First-principles data

[r2SCAN] Ba3SSe2 in P-3m1, neutral S-on-Se antisite, 24-atom cell: calculated widest gap near the Fermi level = 2.433 eV, calculated gap between filled and empty levels = 2.433 eV
[HSE06] Pb2Sn4Se5Te in P3m1, neutral Pb interstitial, 36-atom cell (remark: doubtful: a label or description may not fit the structure that was computed): calculated widest gap near the Fermi level = 0.228 eV, calculated gap between filled and empty levels = 0.000 eV
[rVV10] AuAsS4 in P-1, neutral gold vacancy defect (v_Au) (site 1 of 2), supercell of 36 atoms: calculated widest gap near the Fermi level = 0.486 eV, calculated gap between filled and empty levels = 0.360 eV
[HLE16] tetragonal perovskite BTO, hafnium at the titanium position (Hf_Ti), 12.5% Hf doping: calculated widest gap near the Fermi level = 1.939 eV, calculated gap between filled and empty levels = 1.939 eV; vs observed: undoped BaTiO3 (perovskite, P4mm): band gap 3.3 eV (approximate)
[HSE06] Cu2ZrS3 (copper zirconium sulfide), 2D sheet: calculated widest gap near the Fermi level = 1.572 eV, calculated gap between filled and empty levels = 1.572 eV
[HSE06] Mg3Cd3Zn2Se8 in P-4, In substituting for Cd (site 2 of 2), 1 in 6: calculated widest gap near the Fermi level = 2.030 eV, calculated gap between filled and empty levels = 0.000 eV
[HSE06] lithium niobate-type zinc metagermanate, manganese at the zinc position (Mn_Zn), substituted fraction x = 1/8: calculated widest gap near the Fermi level = 2.458 eV, calculated gap between filled and empty levels = 2.458 eV, net spin moment of the cell = 5 μB, largest spin moment on one atom = 4.306 μB
[DD-r²SCANH] SrCaU2O8 in P2/m: calculated widest gap near the Fermi level = 3.961 eV, calculated gap between filled and empty levels = 3.961 eV
[r2SCAN] alpha-PbO2-type GeO2 in Pbcn, Bi substituting for Ge, 1 in 8 (remark: doubtful: the moment doesn't fit the electron count, so bands are partly filled on this k-mesh): calculated widest gap near the Fermi level = 0.964 eV, calculated gap between filled and empty levels = 0.000 eV; vs observed: undoped GeO2 (rutile, P42/mnm): band gap 4.68 eV
[HSE06] CuHgInTe3 (copper mercury indium telluride) in Cm, neutral copper self-interstitial (Cu_i), supercell of 36 atoms: calculated widest gap near the Fermi level = 0.339 eV, calculated gap between filled and empty levels = 0.000 eV
[HSE06] orthorhombic copper zinc silicon sulfide, lead at the copper position (Pb_Cu), substituted fraction x = 1/8 (remark: doubtful: the cell isn't fully relaxed): calculated widest gap near the Fermi level = 1.561 eV, calculated gap between filled and empty levels = 0.438 eV, net spin moment of the cell = 1 μB, largest spin moment on one atom = 0.203 μB; vs observed: undoped Cu2ZnSiS4 (orthorhombic, wurtzite-derived, Pmn21): band gap 2.94 eV
[HSE06] LiAg2BiCl6 (lithium silver bismuth chloride) in R3, neutral bismuth antisite on the silver site (Bi_Ag) (site 2 of 2), supercell of 30 atoms: calculated widest gap near the Fermi level = 2.986 eV, calculated gap between filled and empty levels = 2.986 eV
[BEEF-vdW] LiLuPdGe in F-43m: calculated widest gap near the Fermi level = 0.340 eV, calculated gap between filled and empty levels = 0.340 eV
[r²SCAN+D3(BJ)] Sn2S3Se in P3m1, bromine at the sulfur position (Br_S) (site 1 of 3), substituted fraction x = 1/12: calculated widest gap near the Fermi level = 0.866 eV, calculated gap between filled and empty levels = 0.000 eV
[AM05] scheelite scandium vanadate, lead at the vanadium position (Pb_V), 25% Pb doping: calculated widest gap near the Fermi level = 2.202 eV, calculated gap between filled and empty levels = 0.000 eV; vs observed: undoped ScVO4 (I41/amd): optical gap 3.49 eV (77 K, lowest band of the luminescence excitation spectrum)
[DD-RSH-CAM] chromium selenide bromide in P3m1: calculated widest gap near the Fermi level = 2.339 eV, calculated gap between filled and empty levels = 2.339 eV, largest spin moment on one atom = 3.338 μB